First-principles data

When sulfuric acid (space group C2/c) is calculated with LDA, the lowest zone-center optical phonon frequency (negative if imaginary) is 61.99 cm-1.
When Hf2CN4 (space group P-3m1) (+2% uniaxial strain along [0001], other dimensions held) is calculated with r²SCAN, the energy difference ΔE with respect to the unstrained lattice is 4.938 meV atom⁻¹ and the applied uniaxial stress (σ > 0 for tension) is 6.822 GPa.
We ran r²SCAN on Fr₂BaSrF₆ (space group Fm3̄m) (+2% biaxial strain in the (111) plane) and found that its mean atomic volume is 24.3 A^3/atom.
When Sc₂YN₃ (space group Cmcm) (on the lattice of Sc2InN3) is calculated with r²SCAN, the calculated smallest direct gap is 0.432 eV.
We ran rev-vdW-DF2 on 1T-ZrS2 (space group P-3m1) and found that its κl,avg (300 K) is 12.09 W/m·K, its 300 K lattice thermal conductivity (LTC) transverse to the c axis is 16.23 W/m·K, its c-axis phonon thermal conductivity κph at T = 300 K is 3.800 W/m·K and its isotropic average of the lattice thermal conductivity tensor at 300 K in the absence of isotopic disorder is 12.28 W/m·K. As measured, ZrS2 (P-3m1) has a thermal conductivity of 2.22 W/(m K).
We ran HSE12s+SOC on Ni₂HfGe₂ (space group I4/mmm) and found that its calculated electronic band gap is 0.00 eV.
We ran GGA-PBEsol on SrAlSi (space group Cmcm) and found that its mean atomic volume is 22.6 A^3/atom.
We ran HSE on Zr₂CSn (space group R3̄m) (on the lattice of Ti2CSn) and found that its density of states within about 0.2 eV of the Fermi energy is 0.273 states/eV per atom and its Fermi velocity averaged over the Fermi surface is 6.278 10⁵ m/s.
We ran mBJ on ZnGa₂GeN₄ (space group Pmm2) and found that its calculated smallest direct gap is 1.476 eV. Experiment gives ZnGa2GeN4 (alloy, P63mc) a band gap of 3.02 eV.
When MnFe2Al3 (space group P4/mmm) is calculated with HSE (remark: doubtful: the run may have ended in a false, metastable or unconverged electronic or spin state), the maximum spin magnetic moment on a single atom is 4.198 μ_B.
We ran HSE on In₃As₂S (space group P3̄m1) and found that its lowest zone-center optical phonon frequency (negative if imaginary) is 45.21 cm-1.
When rubidium telluride (space group P4/nmm) is calculated with r²SCAN, the enthalpy of formation is -1.16 eV atom⁻¹.
When Sn₃Si₅ (space group R3m) is calculated with HSE, the calculated smallest direct gap is 0.514 eV.
When 8H-silicon carbide (space group P6₃mc) (at 6 GPa) is calculated with TASK, the calculated electronic band gap is 2.42 eV. As measured, SiC (8H, P63mc) at ambient pressure has a band gap of 2.86 eV (indirect, exciton gap).
We ran LDA on MgZr₃Pt₂AuAl₂ (space group Amm2) (remark: doubtful: it includes the strain energy of another functional's geometry) and found that its enthalpy of formation is -0.83 eV atom⁻¹.
We ran r²SCAN on SnSi5 (space group Imm2) and found that its directional harmonic mean hole mass ⟨1/mh*⟩⁻¹ is 0.197 m_e.
When anti-CdI2-type dititanium oxide (+3% shear strain between [11-20] and [1-100]) is calculated with r²SCAN, the avg. NN distance rNN is 2.115 Å, the minimum distance from O to its nearest neighbors is 2.115 Å and the longest O–neighbour distance in the first coordination sphere is 2.166 Å.
We ran SOGGA on CuNiGe₃O₈ (space group Cm) and found that its mean atomic volume is 10.2 A^3/atom.
When TiAuAl2 (space group P4/mmm) is calculated with MS-PBEl, the enthalpy of formation is -0.60 eV atom⁻¹.
We ran PBEsol+DMFT on Hf₄WCr (space group P4/mmm) and found that its calculated electronic band gap is 0.00 eV.
We ran AM05 on Ag₂ZnTiTe₄ (space group I4̄) and found that its calculated electronic band gap is 0.44 eV.
We ran r²SCAN on Ga₂Al₃PBi₄ (space group R3m) and found that its mass density is 6.108 g/cc, its avg. NN distance rNN is 2.630 Å, its a is 4.369 Å, its c-axis length is 53.64 Å and its average distance from the Bi site to its 4 nearest neighbors is 2.716 Å.
When Ca₃SnSe₄ (space group Cmmm) is calculated with M05-2X, the calculated electronic band gap is 4.59 eV.
When TiPd₇ (space group I4/mmm) (+1.2% biaxial strain in the (100) plane) is calculated with PET-OMAD-S (machine-learned potential), the lowest zone-center optical phonon frequency (negative if imaginary) is 97.82 cm-1.
We ran HLE17 on InAl₂BN₄ (space group P4̄2m) and found that its calculated smallest direct gap is 2.462 eV.
When SnCdS₂ (space group P3m1) is calculated with PET-MAD-S 1.6 (machine-learned potential) (remark: without LO-TO splitting), the top zone-centre optical mode is 300 cm-1.
We ran WC on Ti₂TaAlC₂ (space group P6₃mc) and found that its density of states within about 0.4 eV of the Fermi energy is 0.334 states/eV per atom.
We ran r²SCAN on titanite-type CaGe2O5 (space group C2/c) (-2% uniaxial strain along [010]) and found that its longest Ge–neighbour distance in the first coordination sphere is 1.945 Å and its average transverse strain is 0.602 %.
When GeSiO₄ (space group Cmmm) is calculated with r²SCAN, the longest Si–neighbour distance in the first coordination sphere is 1.795 Å.
We ran GGA-PBEsol on Hg₂SeTe (space group Pmmn) (remark: doubtful) and found that its density of states within about 0.2 eV of the Fermi energy is 0.494 states/eV per atom.
When YPt₂Al₃ (space group P6/mmm) is calculated with SOGGA, the density of states within about 0.2 eV of the Fermi energy is 0.405 states/eV per atom, the directionally averaged bare plasma frequency is 5.116 eV, the bare in-plane plasma frequency ωp,ab is 4.783 eV, the c-axis Drude plasma frequency is 5.723 eV, the product of resistivity and electron mean free path, averaged over directions is 13.60 10⁻¹⁶ Ω m² and the (ρλ)_ab is 13.44 10⁻¹⁶ Ω m².
We ran r²SCAN on Ti₂NiAu (space group P4mm) and found that its density of states within about 0.2 eV of the Fermi energy is 0.698 states/eV per atom and its Fermi velocity averaged over the Fermi surface is 3.058 10⁵ m/s.